Simulation summary

Formula, Space group, Functional, Remark, ΔEf [eV atom⁻¹], experiment
monoclinic CaNP, "P21/m, no. 11", DFT (PBEsol), -, -1.0, -
orthorhombic Pt2V, "Cmcm, no. 63", hybrid DFT (HSE06), -, -0.6, Pt2V (Immm): formation enthalpy -111.6 kJ/mol (direct synthesis calorimetry at 1473 K)
HfTi3CN3, Pm-3m, DFT-LDA, -, -1.9, -
In2Al2GaSb4As, Imm2, r2SCAN+D3(BJ)-ATM+SOC, -, -0.2, -
Mg6TlGaN, F-43m, DFT (PBEsol), -, -0.3, -
hexagonal Cu2Ni, "P-62m, no. 189", DFT (PBEsol), -, 0.1, -
Y2TiAlC, P4/mmm, SCAN+rVV10, -, -0.5, -
KCuS, Cmcm, N12, -, -0.6, -
tetragonal CeCuOS, "P4/nmm, no. 129", MACE-MPA-0 (machine-learned potential), -, -2.0, -
Cs2Cd2OSe2, C2/m, MACE-MPA-0 (machine-learned potential), -, -1.1, -
trigonal PtS6Zr2, "P-3m1, no. 164", LAK, doubtful: it includes the strain energy of another functional's geometry, -1.4, -
Mg4Bi2AsPO12, Amm2, DFT (r2SCAN), -, -2.3, -
trigonal CaS5Se3Zn7, "P3m1, no. 156", DFT (r2SCAN), -, -1.0, -
Pd2NiIn4, R-3m, DFT (r2SCAN), -, -0.3, -
tetragonal Hf2Si, "I4/mcm, no. 140", DFT (r2SCAN), -, -0.8, formation enthalpy -190 kJ/mol (298 K)
tetragonal Al2BaMg6, "P4/mmm, no. 123", OFR2, -, -0.1, -